compound; symmetry; method; volume [Å³/atom]; experiment
PbBe4HfO7; P63mc, #186; r2SCAN; 9; -
K8Na7RuC16; Pm; r2SCAN0; 19; -
IrCu3H6; Im-3m, #229; r2SCAN+rVV10; 11; -
Ag2Mg29GeO32; Cmmm, #65; r2SCAN; 10; -
Rb6Cr2Se7; C2, #5; r2SCAN+rVV10; 35; -
Zn3W2TeO12; P2/c, #13; HSE06; 11; -
Hf8Al2Bi2N5; P-3m1, #164; r2SCAN; 16; -
Ir2Ga2Ge; Pbcn, #60; r2SCAN; 15; -
Ba2As7I; P213, #198; r2SCAN; 31; -
Ti4Ge2N3; R-3m; r2SCAN; 12; -
SrSnF4; P4/nmm; r2SCAN+rVV10; 15; -
Mn2Ti3SnO12; C2/m; r2SCAN+U; 11; -
ordered TaTe1.5Se0.5; Cm, #8; r2SCAN+D4; 26; -
Sc3Ge2N4; P-3m1, #164; r2SCAN; 13; -
AgS2; Pbcm, #57; r2SCAN+rVV10; 23; -
Ba16HgHf3O24; P-1, #2; r2SCAN0; 18; -
wurtzite-derived Mg2PN3; -; r2SCAN+rVV10; 11; volume = 10.87 Å³/atom (diffraction)
RuOs; Pmma, #51; r2SCAN; 14; -
BaCaSi; P63mc, #186; r2SCAN+rVV10; 33; -
MgGa2SiAs4; I-42m, #121; r2SCAN+rVV10; 23; -
Ca7BeNb8F48; P1, #1; r2SCAN; 18; -
KIr6GeAs3; P-6m2, #187; r2SCAN; 16; -
AgTi3Te6; P-31m, #162; r2SCAN; 28; -
tin selenide; Imm2, #44; r2SCAN+rVV10; 27; SnSe (Fm-3m): volume = 27.27 Å³/atom (diffraction)
Na4CuAgBi2; C2/m, #12; r2SCAN+rVV10; 26; -
W3Ga; P4/nmm, #129; r2SCAN; 16; -
LiLa4Au2As8; P1, #1; r2SCAN; 24; -
Ba4RuZn; R-3m, #166; r2SCAN; 40; -
Sr3B8O13F4; Cm, #8; r2SCAN; 9; -
B-niobium pentoxide; C2/c, #15; HSE06; 12; volume = 11.91 Å³/atom (diffraction)
Ni3SnSb; P-6m2, #187; r2SCAN; 15; -
BaBiO2(IO3); Cmc21, #36; HSE06; 19; -